DFT results

## anti-Ruddlesden-Popper Sr₄P₂O
HSE06@PBE results
calculated lowest direct band-gap energy E_dir: 2.129 eV

## defect chalcopyrite zinc indium telluride, biaxially strained by -1% in the (001) plane
PET-OMAD-S (machine-learned potential) results
strain energy E_s: 0.843 meV/atom
average in-plane normal stress (+ tensile, − compressive): -0.433 GPa

## TaVO₅ (Pmm2)
hybrid DFT (HSE06) results
calculated lowest direct band-gap energy E_dir: 2.632 eV

## ordered AlAs₀.₅Sb₀.₅ (Pmn2₁), using the Ga₂AsSb cell parameters
PET-OMat-S (machine-learned potential) results
bulk elastic modulus: 56 GPa

## monoclinic barium bismuthate (C2/m), sheared by +1.12% between the [100] and [010] axes
PBE+D4 results
electronic DOS in a window of about ±0.2 eV centered on the Fermi energy: 0.044 states/eV per atom
strain energy E_s: 0.235 meV/atom
τ: 0.362 GPa

## SnGeSeTe (Pmm2)
PET-MAD-S 1.6 (machine-learned potential) results
formation energy: -0.2 eV per atom

## zincblende silver bromide
vdW-DF-C09 results
calculated energy gap: 1.1 eV
experiment: AgBr (NaCl structure, Fm-3m): band gap = 2.68 eV (indirect, at low temperature)

## ordered Pt₂Sn₁.₅Si₁.₅ (P6̄m2)
DFT-PBE results
electronic DOS in a window of about ±0.2 eV centered on the Fermi energy: 0.334 states/eV per atom

## Li₂TaNbSe₆ (R3)
DFT-PBE results
hole conductivity effective mass (directional harmonic mean): 0.557 m0

## vacancy-ordered double perovskite cesium hexachlorostannate, biaxially strained by -0.75% in the (001) plane
DFT (r2SCAN) results
cell volume per atom: 32 Å3/atom
experiment: unstrained Cs2SnCl6 (Fm-3m): volume = 30.78 Å³/atom (diffraction)

## BiSbSe₃ (R3m), at a pressure of 4 GPa
vdW-DF-cx results
cell volume per atom: 25 Å3/atom

## fcc ruthenium, at a pressure of 4 GPa
EAM (force field) results
VRH shear modulus G: 194.8 GPa
Young's modulus (Voigt–Reuss–Hill average): 419.0 GPa
H − H_hcp: 169.7 meV/atom
experiment: Ru (P63/mmc) at ambient pressure: shear modulus = 172.7 GPa, Young's modulus = 414 GPa (static)

## NiAs-type niobium monosulfide, biaxially strained by +2% in the (0001) plane
DFT-PBEsol results
lowest zone-center optical phonon frequency (negative if imaginary): 154.7 cm-1

## Sr₂VSnS₆ (P3̄m1), at a pressure of 1.5 GPa
DFT-PBE results
net magnetic moment μ: 0.1 μ_B/atom

## NiZnSn₂ (P3̄m1)
DFT-PBEsol results
cell length a: 4.164 Å
c-axis lattice parameter: 4.978 Å
calculated density: 8.031 g cm⁻³
⟨d_NN⟩: 2.554 Å
minimum first-shell coordination distance d_min of Zn: 2.489 Å
longest Zn–neighbour distance in the first coordination sphere: 2.806 Å

## WSeTe (P3̄m1), +2% equibiaxial strain in (0001), other strain components zero
SevenNet-0+D3(BJ) (machine-learned potential) results
lowest zone-center optical phonon frequency (negative if imaginary): 14.60 cm-1

## HfNbN₂ (P6̄m2)
DFT (r2SCAN) results
electronic DOS in a window of about ±0.2 eV centered on the Fermi energy: 0.416 states/eV per atom
Fermi velocity averaged over the Fermi surface: 3.456 10⁵ m/s

## bct carbon (I4/mmm)
DFT (r2SCAN) results
cell volume per atom: 6 Å3/atom
experiment: C (Fd-3m): volume = 5.67 Å³/atom (diffraction)

## ScBN₂ (P3m1)
DFT (LDA) results
formation energy: -1.1 eV per atom

## LaCrGe₃ (P6₃/mmc)
r2SCAN+rVV10 results
electronic DOS in a window of about ±0.2 eV centered on the Fermi energy: 0.391 states/eV per atom
spin polarization near E_F: 39.93 %
largest local magnetic moment (spin contribution): 2.453 Bohr magnetons
experiment: ordered moment = 1.4 μB (hexagonal perovskite, for Cr, 5 K, neutron powder diffraction)

## HfGe₅N₈ (I4̄)
HSE06@PBE results
calculated lowest direct band-gap energy E_dir: 2.763 eV

## NbTi₂MoN₄ (P4/mmm)
MACE-MPA-0 (machine-learned potential) results
cell volume per atom: 10 Å3/atom

## Pb2SnS2Se (Imm2), +1.5% biaxial strain in the (001) plane
DFT-PBEsol results
cell volume per atom: 26 Å3/atom

## scandium aluminate (ScAlO₃) (Pm3̄m)
MACE-MPA-0 (machine-learned potential) results
formation energy: -3.0 eV per atom